DFT results

According to DFT (r2SCAN), Rb4SiO4 (P-1) (-2% uniaxial strain along [100]) has a longest distance from Rb to its first shell of neighbours of 3.055 Å and a mean transverse strain of 0.584 %.
According to hybrid DFT (HSE06), ordered Ta0.25Nb0.75B (Pm-3m) (+0.8% uniaxial strain along [110]) has a volume of 12.1 Å³ per atom.
According to DFT (PBEsol), CrPt4Cu3 (I4/mmm) has a net magnetic moment of 0.33 μB per atom.
At the r2SCANh level, gamma-GaSe (+1% uniaxial strain along [11-20]) shows a computed smallest direct gap of 1.875 eV. In experiments on unstrained GaSe (R3m), the band gap is 2.1 eV (Photoluminescence).
According to hybrid DFT (HSE06), Sr2NbO4 (I4/mmm) has a density of states within about 0.2 eV of the Fermi level of 0.364 states/eV per atom.
At the DFT (PBEsol) level, BaSb3 (P2_1/c) (remark: doubtful: the gap is so narrow that the bands may be inverted) shows a hole mass (harmonic mean over directions) of 0.412 m_e.
According to GFN1-xTB (tight binding), CaMgTi4O8 (Amm2) has a computed band gap of 0.00 eV.
At the RPA@r2SCAN level, VNi5 (F-43m) shows a formation energy of 0.01 eV per atom.
At the PBEsol+SOC level, Ti7Te (Fm-3m) shows a density of states within about 0.2 eV of the Fermi level of 1.405 states/eV per atom.
At the hybrid DFT (HSE06) level, In2SnBr2I4 (C2/m) shows a density of 4.539 g/cm³, a mean distance to the nearest neighbour of 2.851 Å, a lattice constant a of 13.24 Å, a lattice constant b of 8.185 Å, a lattice constant c of 8.853 Å and a β of the conventional cell of 129.2 °.
According to SevenNet-0 (machine-learned potential), TlHF2 (P6_3/mmc) has a bulk modulus of 20 GPa.
According to DFT (r2SCAN), BaGe3O4 (P-62c) (+0.8% biaxial strain in the (10-10) plane) has a mean electron effective mass of 0.53 electron masses.